* ordered Ta0.2Nb0.8Mo in P4/mmm, (110) surface plane, d_slab = 9.0 Å: r2SCAN surface energy σ 2.75 J m-2
* Mg5Ni in P-62m, Ca at the Mg position (Ca_{Mg}) (next to 10 Mg and 2 Ni), 1 of 30 replaced: PBEsol substitution energy 0.47 eV
* Ti3SiCN in P-3m1, neutral B interstitial, 48-atom cell: r2SCAN+rVV10 N(E) within ~0.4 eV of E_F 0.350 states/eV per atom
* CrCdO6I in P312: PBEsol (remark: not the ground state) bulk modulus B 124 GPa
* B19′ TiPd, (010) surface plane, d_slab = 9.0 Å: HSE06 (remark: doubtful: it includes the strain energy of another functional's geometry) surface energy σ 1.92 J m-2
* ordered Si0.75Ge0.25O2 in P-4: HSE06+BSE exciton binding energy (lowest direct state) 1.783 eV, first bright exciton energy E_X 5.978 eV, absorption edge at α = 10 μm⁻¹ 5.857 eV, R at 589 nm 5.013 %, index of refraction at 589 nm 1.577
* ordered Ge0.5Si4.5C in Pmm2, neutral Si-site vacancy (V_{Si}) (site 6 of 9), 48-atom supercell: PBEsol N(E) within ~0.4 eV of E_F 0.115 states/eV per atom
* La2AgF8 in C2/m, (010) surface, 16.9 Å film: HSE06 workfunction 6.37 eV
* Ni3AgSn3 in Cm, (010) surface, 6.1 Å film: WC workfunction 4.29 eV
* BaCdOS, slab model of the (11-20) surface, thickness ≈ 8 Å, indices referred to the ordered cell: HSE06 VBM depth below vacuum 5.24 eV
* Ir4Ag2Rh in Cmcm: PET-OMat-S (machine-learned potential) S-wave velocity of the polycrystalline material 2.289 km s⁻¹, Debye temperature Θ_D from the average sound velocity 306.8 K
* SrAg2GaSn in I4mm, neutral Ga on the Ag site (Ga_{Ag}), pure-element reservoirs, 25-atom supercell: vdW-DF-C09 (remark: doubtful: it includes the strain energy of another functional's geometry) formation enthalpy -0.41 eV
* TaCuGaAl in Pmmm, neutral Ta-site vacancy (V_{Ta}), pure-element reservoirs, 32-atom supercell: r2SCAN+SOC (remark: doubtful: it includes the strain energy of another functional's geometry) formation enthalpy 1.00 eV
* double perovskite Sr2CeIrO6, (010) surface plane, d_slab = 11.7 Å: HSE06 (remark: doubtful) calculated band gap 1.00 eV; vs expt.: bulk Sr2CeIrO6 (P21/c): band gap 0.3 eV (activation fit to high-temperature resistivity)
* TaRuCu2 in I4/mmm, (100) surface, 9.1 Å film: r2SCAN+SOC surface energy σ 2.62 J m-2
* TaCuZn2 in P4mm: r2SCAN+D3(BJ) volume 13.9 Å3/atom